First-principles data

SCAN gives TiGeO₄ in Cmmm (in the SnGeO₄ lattice) a calculated band gap Eg of 1.35 eV.

PBE+D3(BJ) predicts that SnO in Cmc2₁ has a formation energy from the elements of -1.24 eV atom⁻¹. When SnO (P4/nmm) is measured, the formation enthalpy is -285.8 kJ/mol (298 K, Barin thermochemical tables).

CHGNet 0.3.0 (machine-learned potential) predicts that AgBiSeTe in R3m (-1.2% biaxial strain parallel to (112̄0)) has a strain energy per atom of 0.155 meV/atom and a mean in-plane stress (negative in compression) of -0.041 GPa.

PBEsol gives YInAlN₃ in P3̄m1 (ordering with P3̄m1 symmetry, 33% of pairs unlike) (remark: doubtful: it includes the strain energy of another functional's geometry) a formation energy from the elements of -1.05 eV atom⁻¹.

PBE gives HfSn₃O₈ in Pmmm (+1.5% biaxial strain parallel to (010)) an average volume per atom of 13.2 Å3/atom.

PBEsol predicts that Na₂YS₂F in Cmmm has an average volume per atom of 21.4 Å3/atom.

PW91 predicts that OsSbSe in P2₁/c (+2.4% biaxial strain parallel to (001), zero out-of-plane strain) (remark: doubtful) has an average electron effective mass of 0.62 mₑ.

PBEsol gives Pt₃Pd in Cmmm (uniaxial [100] strain of -0.5%) a calculated band gap Eg of 0.00 eV.

PBEsol predicts that GdYN₂ in P6̄m2 has a net spin moment of 1.75 μB per atom.

MACE-MPA-0 (machine-learned potential) gives Mn₆AgZnN₂ in P4/mmm a formation energy from the elements of -0.20 eV atom⁻¹.

HSE06@PBE gives YGaAlN3 in Cm (+1.5% shear strain between [001] and [100]) a calculated lowest direct band-gap energy E_dir of 3.773 eV.

GW (G0W0 from PBE) gives YTaO₄ in P4̄m2 a calculated lowest direct band-gap energy E_dir of 4.230 eV. In the lab, YTaO4 (C2/c) shows a band gap of 5.0 eV (transmittance).